First-principles data

[DFT (LDA)] HgSe (space group P3221) (remark: doubtful: it relaxed to a cell whose proportions differ from the given one's by over 8%): lowest Γ-point phonon frequency excluding acoustic modes (imaginary reported as negative) = 31.01 1/cm
[revPBE] ScAlN2 (space group P3m1): ΔEf = -1.5 eV atom⁻¹
[optB88-vdW] hexagonal MoVS₄ (space group P6̄m2, No. 187), ε_biax = -2.4% in the (0001) plane: total magnetic moment per atom = 0.1 μB/atom
[DFT-PBE] cubic Ba₂TaTiO₆ (space group Fm3̄m, No. 225) (remark: without LO-TO splitting): highest phonon wavenumber at q = 0 (without LO–TO splitting) = 710 1/cm
[HSE06@PBE] trigonal Mg₂ZnO₃ (space group P3̄m1, No. 164), (112̄0) in-plane biaxial strain of +1%, no out-of-plane cell relaxation: calculated band gap = 4.8 eV
[MACE-MPA-0 (machine-learned potential)] orthorhombic Co₂IrSi₆ (space group Immm, No. 71): lowest Γ-point phonon frequency excluding acoustic modes (imaginary reported as negative) = 95.32 1/cm
[DFT (r2SCAN)] hexagonal BaCuP (space group P6₃/mmc, No. 194), external pressure of 1 GPa: unit-cell edge length a = 4.171 Å, lattice parameter c = 9.148 Å, mass density = 5.586 g/cm3, mean distance to the closest neighbouring atom = 2.713 Å, average distance from the P site to its 3 nearest neighbors = 2.408 Å [lab value: BaCuP (P63/mmc) at ambient pressure: a = 4.239 Å (X-ray diffraction)]
[PW91] Na2ZnNbO4 (space group P-6m2), on the lattice of Na2ZnVO4: N(E) within ~0.2 eV of EF = 0.110 states/eV per atom
[DFT-PBE] BaSrF4 (space group P4/mmm), +1% biaxial strain in the (100) plane: elastic strain energy = 1.167 meV atom⁻¹, average in-plane normal stress (+ tensile, − compressive) = 0.970 GPa
[PBE+U] K2NiF5 (space group C2/m): total magnetic moment per atom = 0.0 μB/atom
[rev-vdW-DF2] hexagonal phosphorus triiodide (PI₃) (space group P6₃, No. 173): ΔEf = -0.4 eV atom⁻¹ [lab value: formation enthalpy = -46 kJ/mol (hexagonal, 298 K)]
[DFT-PBE] trigonal In₂AlN₃ (space group P3̄m1, No. 164), external pressure of 2 GPa: volume = 11 A^3/atom
[DFT-PBEsol] stannous sulfate (SnSO₄), two-dimensional (2D) nanosheet: calculated band gap = 4.4 eV
[DFT-PBE] orthorhombic YIn₃N₄ (space group Cmmm, No. 65): unit-cell edge length a = 6.705 Å, unit cell dimension b = 9.461 Å, lattice parameter c = 3.401 Å, mass density = 7.533 g/cm3, mean distance to the closest neighbouring atom = 2.351 Å, minimum first-shell distance around N = 2.319 Å
[DFT-PBEsol] rhombohedral MgInAlO₄ (space group R3m, No. 160): lowest Γ-point phonon frequency excluding acoustic modes (imaginary reported as negative) = 118.1 1/cm
[r2SCAN+D3(BJ)-ATM] CdZnSe2 (space group P-4m2): volume = 25 A^3/atom
[DFT (r2SCAN)] tetragonal Mn₂AgAl (space group P4/mmm, No. 123), ferromagnetic: calculated band gap = 0.0 eV
[DFT-PBEsol] O3-type sodium chromium disulfide, ε_biax = -1% in the (0001) plane: total magnetic moment per atom = 0.8 μB/atom
[PET-OMat-S (machine-learned potential)] hexagonal Ta₂CrN₃ (space group P6̄, No. 174): elastic constant C44 = 124.9 GPa
[GFN1-xTB (tight binding)] TaSi5C6 (space group P3m1), -1.6% biaxial strain in the (11-20) plane: N(E) within ~0.4 eV of EF = 0.219 states/eV per atom, elastic strain energy = 7.454 meV atom⁻¹, average in-plane normal stress (+ tensile, − compressive) = -6.538 GPa
[DFT-PBEsol] GeSi2C2Sn (space group P3m1): N(E) within ~0.2 eV of EF = 0.134 states/eV per atom
[DFT-PBE] rhombohedral LaScH₆ (space group R3̄m, No. 166): calculated band gap = 0.0 eV
[SCAN] tetragonal BaPbZr₂O₆ (space group I4̄2m, No. 121): hole eff. mass (directional harmonic avg.) = 1.235 mₑ
[DFT (LDA)] Cu2AlGaO4 (space group P-3m1) (remark: doubtful): hole eff. mass (directional harmonic avg.) = 2.088 mₑ
[PET-OMat-S (machine-learned potential)] cubic barium selenate (BaSeO₄) (space group F4̄3m, No. 216), external pressure of 5 GPa: volume = 17 A^3/atom [lab value: BaSeO4 (Pnma) at ambient pressure: volume = 15.63 Å³/atom (293 K, diffraction)]
[DFT-PBEsol] cubic Ca₃PF₃ (space group Pm3̄m, No. 221): bulk modulus B = 51 GPa
[DFT-PBE] orthorhombic AuAg₂In₂ (space group Aea2, No. 41) (remark: doubtful: it includes the strain energy of another functional's geometry): ΔEf = 0.1 eV atom⁻¹
[DFT-PBEsol] monoclinic PtNi₇Ge₇Si (space group Cm, No. 8), ε_biax = +1.6% in the (001) plane: calculated band gap = 0.0 eV
[DFT-PBEsol] LaCoAl4 (space group Pmma): unit-cell edge length a = 7.627 Å, unit cell dimension b = 4.027 Å, lattice parameter c = 6.924 Å, mass density = 4.775 g/cm3, mean distance to the closest neighbouring atom = 2.535 Å, minimum first-shell distance around Co = 2.293 Å [lab value: a = 7.701, b = 4.082, c = 7.023 Å (diffraction, on the paper's own axes), density = 4.61 g/cm³ (orthorhombic)]
[RPBE] K2OsF5Br (space group I4mm): ΔEf = -2.1 eV atom⁻¹
[PW91] LaYO3 (space group P3m1): ΔEf = -3.6 eV atom⁻¹
[GW (G₀W₀@PBEsol)] NaNbO3 (space group R3m), +0.8% biaxial strain in the (0001) plane: calculated band gap = 3.9 eV [lab value: unstrained NaNbO3 (Pbcm): band gap = 3.4 eV (approximate typical value)]